First-principles data

According to PBE0, Bi4CdSr4Zn (space group Cm, No. 8) ((001) plane strained biaxially by +3.6%) (remark: doubtful) has a computed band gap of 0.7 eV.
According to DFT (r2SCAN), C2NbTi (space group P4/mmm, No. 123) (fixed ZrTiC2 cell) has a computed band gap of 0.0 eV.
At the HISS+SOC level, PdSrZn4 (space group F-43m, No. 216) (fixed SrPdAu4 cell) shows a computed band gap of 0.0 eV.
At the hybrid DFT (HSE06) level, HgMgSe4Zn2 (space group P3m1, No. 156) shows a computed band gap of 1.3 eV.
According to r2SCAN0, FrK2I2Br (space group Cm) has a computed band gap of 5.6 eV.
At the DFT (PBEsol) level, CuMg3Ni2 (space group P-3m1, No. 164) shows a computed band gap of 0.0 eV.
At the optB88-vdW level, L12 Pt3Ni (space group Pm-3m) shows a computed band gap of 0.0 eV.
At the hybrid DFT (HSE06) level, NaHS (space group P21/m) shows a computed band gap of 4.4 eV.
At the GW (G₀W₀@r2SCAN) level, AsBeK (space group P-6m2, No. 187) (fixed KBeP cell) shows a computed band gap of 1.8 eV.
According to mBEEF, Mg2SSe2Zn (space group Imm2, No. 44) has a computed band gap of 3.2 eV.
At the r2SCAN+D3(BJ) level, Hf2SeTe5Zr (space group P3m1, No. 156) (at a pressure of 2 GPa) shows a computed band gap of 0.0 eV.
At the SCAN+rVV10 level, Ag2InGaTe4 (space group I-4) shows a computed band gap of 0.4 eV. Measurements on AgGa0.5In0.5Te2 (alloy, I-42d) find a band gap of 1.12 eV (film, 295 K, optical absorption edge).
According to hybrid DFT (HSE06), AsCdGaS (space group R3m, No. 160) (+2% (0001) biaxial strain, out-of-plane dimension fixed) has a computed band gap of 1.2 eV.
According to TPSSh, Mg4InNbO8 (space group F-43m) has a computed band gap of 4.2 eV.
At the hybrid DFT (HSE06) level, CdY4Zn2Al (space group R-3m) shows a computed band gap of 0.0 eV.
At the DFT (PBEsol) level, HfP2ScTi2 (space group I4mm, No. 107) shows a computed band gap of 0.0 eV.
According to DFT (PBEsol), PbSn (space group P-6m2) has a computed band gap of 0.0 eV.
According to RS-DDH, AuO5PZr (space group C2/c, No. 15) has a computed band gap of 4.7 eV.
According to hybrid DFT (HSE06), GeN2Zn (space group R-3m, No. 166) ((10-10) plane strained biaxially by -1%) has a computed band gap of 2.1 eV. As measured, unstrained GeN2Zn (Pna21) has a band gap of 3.2 eV (powder, diffuse reflectance at room temperature).
According to DFT (r2SCAN), half-Heusler IrSbZr (remark: doubtful: two programs disagree under PBEsol) has a computed band gap of 1.7 eV. In the lab, it shows an optical gap of 1.9 eV (diffuse reflectance).
According to PBE0, CsCl-type SrTe (space group Pm-3m) has a computed band gap of 1.7 eV. In the lab, SrTe (Fm-3m) shows a smallest direct gap of 3.6 eV (optical spectroscopy).
According to r2SCAN+SOC, Cd3Ga2Si2Sr2Zn (space group C2, No. 5) has a computed band gap of 0.0 eV.
According to PBE0, I4InNaRb2 (space group P2/m, No. 10) ((100) plane strained biaxially by -1.5%) has a computed band gap of 4.1 eV.
At the hybrid DFT (HSE06) level, CClO2Si (space group C2/m, No. 12) shows a computed band gap of 2.4 eV.
At the hybrid DFT (HSE06) level, Cl6In2Pb (space group R3, No. 146) (fixed In2PbBr6 cell) shows a computed band gap of 3.9 eV.
According to hybrid DFT (HSE06), Hf4N3 (space group I4/mmm, No. 139) (fixed Nb4N3 cell) has a computed band gap of 0.0 eV.
According to MN12-SX, MgScPt (space group Cmcm) (-3% biaxial strain in the (001) plane) has a computed band gap of 0.0 eV.
At the BLYP+D3 level, AsOCl (space group P4/nmm) (on the lattice of SbOCl) shows a computed band gap of 0.9 eV.
According to PBEsol+D3(BJ), AlBP2 (space group P-4m2, No. 115) (uniaxial strain ∥ [110]: -1.5%, transverse dimensions constant) has a computed band gap of 0.2 eV.
At the TASK level, Al3C3Sc (space group P63/mmc, No. 194) shows a computed band gap of 0.5 eV.
According to vdW-DF3-opt2, AgBaIn6 (space group P4/mmm, No. 123) has a computed band gap of 0.0 eV.
According to PBEsol+D3(BJ), Al2GaP2Sb (space group Cm, No. 8) has a computed band gap of 0.8 eV.